{"formula": "HoAsO4", "sg": "I4_1/amd, No. 141", "case": "(100) surface", "xc": "r2SCAN+rVV10", "remark": "4f levels left out", "IP [eV]": 7.8}
{"formula": "PtGeS", "sg": "Pca2_1, No. 29", "xc": "r²SCAN", "remark": "without LO-TO splitting", "highest Γ-point phonon frequency [1/cm]": 364}
{"formula": "Sr3Pd2", "sg": "I4/mmm, No. 139", "xc": "r2SCAN+rVV10", "B0 [GPa]": 30}
{"formula": "Pt3S2", "sg": "R32, No. 155", "case": "(0001) surface", "xc": "r²SCAN", "remark": "perhaps lowered by a distortion", "surface energy [J/m^2]": 0.2}
{"formula": "Y4Ti3SnO14", "sg": "R-3m, No. 166", "xc": "r²SCAN", "electronic contribution to the dielectric constant from r2SCAN": 4.96}
{"formula": "LuMnSi", "sg": "Pnma, No. 62", "case": "(101) surface", "xc": "r²SCAN", "vacuum work function [eV]": 3.4}
{"formula": "Sr6YAl(BO3)6", "sg": "R-3", "xc": "r2SCANh", "calculated Eg (direct) [eV]": 6.70, "D_calc [g cm⁻³]": 4.28, "energy above the convex hull of competing phases [meV/atom]": -18}
{"formula": "Be2Ge2AsP3", "sg": "C2", "xc": "HSE", "calculated Eg (direct) [eV]": 1.81}
{"formula": "LuPtGe", "sg": "Pnma, No. 62", "xc": "r²SCAN", "ΔEf [eV/atom]": -1.2}
{"formula": "Ba2BiInS5", "sg": "Cmc21", "xc": "r2SCAN, static, by perturbation theory", "largest zero-frequency second-harmonic coefficient d for co-polarized fields [pm/V]": 6.02, "powder-averaged static SHG coefficient [pm/V]": 4.41}
{"formula": "stannite-type Cu2CdSiTe4", "xc": "r2SCAN+rVV10", "D_calc [g cm⁻³]": 5.85, "energy above the convex hull of competing phases [meV/atom]": 8, "energy of cohesion [eV/atom]": 3.24, "experiment": "density 5.86 g/cm³ (stannite, 300 K, X-ray)"}
{"formula": "Ga6Se7", "sg": "P21/m", "xc": "r²SCAN", "rigidity modulus [GPa]": 13, "tensile modulus [GPa]": 32}
{"formula": "δ′-NbN", "xc": "r²SCAN", "r2SCAN square-wire resistivity ρ (w = 8 nm, T = 300 K, any SOC correction included) [micro-ohm cm]": 31.4, "electron mean free time in the Drude model at room temperature [fs]": 28.5, "electrical resistivity due to phonon scattering at 77 K in the Ziman approximation, using r2SCAN with any correction for spin-orbit interaction [micro-ohm cm]": 1.26, "r2SCAN plasma frequency [eV]": 3.10, "r2SCAN phonon-limited temperature coefficient of resistivity α at room temperature with any correction for spin-orbit coupling [% per K]": 0.457, "ρ_max/ρ_min over directions (r2SCAN, SOC-corrected where applicable)": 1.27, "experiment": "NbN (Fm-3m): plasma energy 7.17 eV (film, 295 K, Drude-Lorentz fit to published optical spectra)"}
{"formula": "sphalerite (ZnS)", "xc": "AMSET without the carriers' screening of phonons (r2SCAN's bands fitted to HSE06's, with spin-orbit coupling)", "relative contribution of polar optical phonons to electron scattering in the pure crystal at 600 K [%]": 96, "AMSET peak σS² along the most favourable axis divided by σS² along the least favourable axis at equal n-type doping and 600 K": 1.0, "n-type PF_max at 600 K (AMSET, best axis) [μW/(cm K²)]": 3.8, "AMSET n-type conductivity at 600 K for n = 10¹⁹ cm⁻³ [S/cm]": 96, "electron mobility at n = 10¹⁹ cm⁻³ and 600 K (AMSET) [cm² V⁻¹ s⁻¹]": 60}
{"formula": "La5Si3O13", "sg": "P6_3/m, No. 176", "case": "(10-11) surface", "xc": "r²SCAN", "surface energy [J/m^2]": 0.8}
{"formula": "fluorite-type CoSi2", "sg": "Fm-3m", "xc": "r2SCAN, for the best-conducting or the mean polarisation", "remark": "above a zero of ε1 at 1.92 eV that is too damped to count", "energy of the lowest-lying plasmon mode for the most conducting or the mean polarization [eV]": 21.20}